1. Ag3AsS3 [C2/c], -1% uniaxial strain along [001]: DFT (r2SCAN) a-axis length 12.01 Å, b 6.392 Å, c-axis length 16.78 Å, calculated density 5.418 g/cm³, nearest-neighbor distance averaged over all atoms 2.360 Å, d_min(Ag–first shell) 2.462 Å [observed: Ag3AsS3 (C2/c): a = 12.02, b = 6.262, c = 17.08 Å (structure refinement, on the paper's own axes); unstrained Ag3AsS3 (xanthoconite, C2/c): density = 5.54 g/cm³]
2. HfTaSe2Te2 [Cm]: PBE+D3(BJ) a-axis length 26.28 Å, b 3.618 Å, c-axis length 6.422 Å, calculated density 8.662 g/cm³, nearest-neighbor distance averaged over all atoms 2.684 Å, angle β between the conventional lattice vectors a and c 104.0 °
3. ScCu2InO4 [P-3m1]: DFT-PBE a-axis length 3.302 Å, c-axis length 11.59 Å, calculated density 5.327 g/cm³, nearest-neighbor distance averaged over all atoms 1.927 Å, d_min(Cu–first shell) 1.838 Å, longest center-to-vertex distance in the Cu coordination polyhedron 1.857 Å
4. RuCoAl2 [P4/mmm]: DFT-PBEsol a-axis length 2.914 Å, c-axis length 5.793 Å, calculated density 7.225 g/cm³, nearest-neighbor distance averaged over all atoms 2.505 Å
5. InScO3 [R-3c]: DFT-PBEsol a-axis length 5.507 Å, c-axis length 14.00 Å, calculated density 5.629 g/cm³, nearest-neighbor distance averaged over all atoms 2.055 Å
6. AsSbSeTe2, ultrathin sheet: DFT-PBE a-axis length 4.099 Å, nearest-neighbor distance averaged over all atoms 2.902 Å, vertical height h between the lowest and highest atoms 6.869 Å, d_min(Sb–first shell) 2.974 Å, longest center-to-vertex distance in the Sb coordination polyhedron 3.001 Å
7. hollandite RbRu4O8, biaxially strained by +3.6% in the (001) plane: DFT-PBEsol a-axis length 10.22 Å, c-axis length 3.088 Å, calculated density 6.357 g/cm³, nearest-neighbor distance averaged over all atoms 2.059 Å, d_min(Ru–first shell) 1.948 Å, longest center-to-vertex distance in the Ru coordination polyhedron 2.040 Å
8. Sc2In2GaN5 [Cm]: DFT (r2SCAN) a-axis length 10.50 Å, b 3.200 Å, c-axis length 7.826 Å, calculated density 6.624 g/cm³, nearest-neighbor distance averaged over all atoms 2.209 Å, angle β between the conventional lattice vectors a and c 118.9 °
9. 211 MAX phase Nb2AlC, biaxially strained by -0.75% in the (0001) plane: DFT-PBE a-axis length 3.093 Å, c-axis length 14.01 Å, calculated density 6.433 g/cm³, nearest-neighbor distance averaged over all atoms 2.354 Å, d_min(Nb–first shell) 2.180 Å, longest center-to-vertex distance in the Nb coordination polyhedron 2.180 Å [observed: unstrained Nb2AlC (MAX phase, P63/mmc): a = 3.1, c = 13.8 Å; unstrained Nb2AlC (P63/mmc): density = 6.44 g/cm³ (ceramic)]
10. In5P4Sb [I-4]: DFT-PBEsol a-axis length 9.481 Å, c-axis length 6.007 Å, calculated density 5.042 g/cm³, nearest-neighbor distance averaged over all atoms 2.572 Å
11. Y2Re4SiGeC2 [Amm2]: DFT (r2SCAN) a-axis length 7.349 Å, b 3.963 Å, c-axis length 10.86 Å, calculated density 11.00 g/cm³, nearest-neighbor distance averaged over all atoms 2.207 Å, d_min(C–first shell) 1.933 Å
12. MoGeSi [Fdd2]: DFT (r2SCAN) a-axis length 4.692 Å, b 8.774 Å, c-axis length 8.293 Å, calculated density 7.653 g/cm³, nearest-neighbor distance averaged over all atoms 2.571 Å